DFT results

Cd2Mg2S3Te (R3m, no. 160), (11-20) slab, 6.3 Å film by HSE => ionization potential 6.18 eV
LiBa2AlS4 (P21/m), (100) surface, 13.7 Å film by HSE03 => ionization potential 5.72 eV
Ca2H4Pd (I4/mmm, no. 139), (100) slab, 7.0 Å film by r²SCAN => ionization potential 3.31 eV
S6Sn2Ti, vanadium dopant on a tin site in a sheet, 12.5% V by N12-SX => ionization potential 7.22 eV
SiSnTe3 (P-31m, no. 162), ultrathin sheet, 1 layer by HSE => ionization potential 5.12 eV
Au3CaZn3 (P6_3/m, no. 176), (0001) slab, 4.2 Å film by HSE => ionization potential 3.75 eV
B2Ba2CdO6 (C2/m, no. 12), (100) slab, 8.5 Å film by HSE => ionization potential 5.10 eV
zirconium disulphide (R-3m, no. 166), ultrathin sheet, 2 layers by rVV10 => ionization potential 6.58 eV [measured: ZrS2 (P-3m1): ionisation energy 6.9 eV (single crystal, (001) face, photoemission threshold)]
Li3Ni2O6Sb (C2/m, no. 12), (010) slab, 8.9 Å film by HSE => ionization potential 6.25 eV
ScTl5S4 (C2/m), sheet, 1 layer by TASK => ionization potential 4.32 eV
InGa4As4Sb (Cm), (010) surface, 8.2 Å film by r²SCAN => ionization potential 5.08 eV
AsB5P2Sb2 (R3m, no. 160), (11-20) slab, 6.9 Å film by r²SCAN => ionization potential 5.26 eV
tetragonal barium molybdate(VI), (001) slab, 9.5 Å film by HSE => ionization potential 8.01 eV
IrLi4O4 (I4/m, no. 87), (101) slab, 9.8 Å film by r²SCAN (remark: not the ground state) => ionization potential 4.43 eV
Cu2HgS3SeSi (Cm, no. 8), (010) slab, 15.5 Å film by HSE12s+SOC => ionization potential 6.50 eV
MgS3Zn2 (Imm2, no. 44), (010) slab, 5.8 Å film by GGA-PBEsol => ionization potential 6.44 eV
Cl4Cs2I2Te (I4/mmm, no. 139), (101) slab, 6.3 Å film by optPBE-vdW => ionization potential 6.03 eV
Ba4CaTe5 (R-3m), (11-20) surface, 4.8 Å film by GGA-PBEsol => ionization potential 4.46 eV
Ga5InS2Te4 (Cm, no. 8), ultrathin sheet, 2 layers by LDA (remark: doubtful) => ionization potential 5.51 eV
ordered WS1.5Te0.5 (P2/m, no. 10), ultrathin sheet, 1 layer by rev-vdW-DF2 (remark: doubtful) => ionization potential 4.83 eV
Ag2TeI4 (I4/m), (100) surface, 12.0 Å film by HSE => ionization potential 6.76 eV
V2CdBr6, sheet by r²SCAN => ionization potential 5.40 eV
MgCd4O5 (I-4), (100) surface, 15.7 Å film by mTASK => ionization potential 5.24 eV
RbHgF2Br (P21/m), (010) surface, 7.3 Å film by LDA => ionization potential 6.57 eV